Compound	Symmetry	Method	Result	lab value
Gd3Ni	Cmcm	r2SCAN	volume per atom 27.4 Å3/atom	Gd3Ni (Pnma): volume 26.74 Å³/atom (diffraction)
B-type NiSi₂/Si (1/3 Ge in plane 1, doping 2.5 × 10²⁰ cm⁻³)	-	PBEsol interface lineup with HSE06 bulk band edges including spin-orbit coupling	n-type Schottky barrier height 0.743 eV	-